{"formula": "Sr6RhGa2", "sg": "P-62m", "xc": "DFT-r2SCAN", "V/N [Å^3/atom]": 34.1}
{"formula": "SrCaMg2In4", "sg": "R-3m", "xc": "DFT-r2SCAN", "V/N [Å^3/atom]": 28.3}
{"formula": "MgCoF5", "sg": "Immm", "xc": "r²SCAN+U", "V/N [Å^3/atom]": 12.5}
{"formula": "Y4Co4Ga", "sg": "C2/m", "xc": "DFT-r2SCAN", "V/N [Å^3/atom]": 19.6}
{"formula": "NdAg2Si2", "sg": "I4/mmm", "xc": "DFT-r2SCAN", "V/N [Å^3/atom]": 19.1, "experiment": "volume 18.97 Å³/atom (diffraction)"}
{"formula": "Y2Co14Ga3", "sg": "R3m", "xc": "DFT-r2SCAN", "V/N [Å^3/atom]": 13.1}
{"formula": "Li3YBi2S6", "sg": "C2/m", "xc": "DFT-r2SCAN", "V/N [Å^3/atom]": 21.2}
{"formula": "MgSn2F6", "sg": "P21/c", "xc": "DFT-r2SCAN", "V/N [Å^3/atom]": 18.6}
{"formula": "Sc4PdPt5", "sg": "C2/m", "xc": "DFT-r2SCAN", "V/N [Å^3/atom]": 17.7}
{"formula": "KTlCu2F6", "sg": "I422", "xc": "r²SCAN+U", "V/N [Å^3/atom]": 13.8}
{"formula": "CaYIrO6", "sg": "P-31c", "xc": "DFT-r2SCAN", "V/N [Å^3/atom]": 13.7}
{"formula": "Li2RhAl", "sg": "F-43m", "xc": "DFT-r2SCAN", "V/N [Å^3/atom]": 13.2, "experiment": "volume 13.57 Å³/atom (diffraction)"}
{"formula": "Cs3Bi2PuS6", "sg": "C2/m", "xc": "r²SCAN+rVV10", "V/N [Å^3/atom]": 30.2}
{"formula": "Sr2ScPd4Sn3", "sg": "P-4m2", "xc": "DFT-r2SCAN", "V/N [Å^3/atom]": 23.2}
{"formula": "Hf6CrTe2", "sg": "P-62m", "xc": "DFT-r2SCAN", "V/N [Å^3/atom]": 20.8}
{"formula": "Sr2NiZn", "sg": "R3m", "xc": "r²SCAN+rVV10", "V/N [Å^3/atom]": 30.7}
{"formula": "La3AlGe3", "sg": "Imm2", "xc": "DFT-r2SCAN", "V/N [Å^3/atom]": 25.7}
{"formula": "NiAuZn", "sg": "Cm", "xc": "DFT-r2SCAN", "V/N [Å^3/atom]": 13.8}
{"formula": "Ca3LaTl4", "sg": "R-3m", "xc": "DFT-r2SCAN", "V/N [Å^3/atom]": 29.6}
{"formula": "BiPO4", "sg": "Pmn21", "xc": "DFT-r2SCAN", "V/N [Å^3/atom]": 13.5, "experiment": "BiPO4 (P21/m): volume 13.44 Å³/atom (diffraction)"}
{"formula": "PbCrF4", "sg": "I4/mcm", "xc": "r²SCAN+U", "V/N [Å^3/atom]": 15.2}
{"formula": "ordered Sr0.5Ca0.5Zn2", "sg": "F-43m", "xc": "DFT-r2SCAN", "V/N [Å^3/atom]": 20.9}
{"formula": "Fr2Ga2As2O7", "sg": "Imm2", "xc": "DFT-r2SCAN", "V/N [Å^3/atom]": 20.1}
{"formula": "Ca4Cu3Zn", "sg": "Pmm2", "xc": "DFT-r2SCAN", "V/N [Å^3/atom]": 24.2}
{"formula": "C8H6F3N5O2", "sg": "P-1", "xc": "r²SCAN+rVV10", "V/N [Å^3/atom]": 10.1, "experiment": "volume 11.22 Å³/atom (298 K, diffraction)"}
{"formula": "Cs3CaGe2Cl9", "sg": "P-3m1", "xc": "r²SCAN+rVV10", "V/N [Å^3/atom]": 29.6}
{"formula": "CuC10N4H4S4Cl2", "sg": "P-1", "xc": "r²SCAN+rVV10", "V/N [Å^3/atom]": 13.3, "experiment": "volume 13.74 Å³/atom (298 K, diffraction)"}
{"formula": "Ca2MgPd4Si3", "sg": "P-4m2", "xc": "DFT-r2SCAN", "V/N [Å^3/atom]": 18.1}
{"formula": "CsMoO2Cl3", "sg": "Imma", "xc": "r²SCAN+rVV10", "V/N [Å^3/atom]": 26.9}
{"formula": "Ba2Zn2Al", "sg": "C2/m", "xc": "DFT-r2SCAN", "V/N [Å^3/atom]": 31.1}
{"formula": "Zr3CuAu2Al3", "sg": "P-62m", "xc": "DFT-r2SCAN", "V/N [Å^3/atom]": 17.9}
{"formula": "CuCr2WO8", "sg": "Cmmm", "xc": "r²SCAN+U", "V/N [Å^3/atom]": 10.1}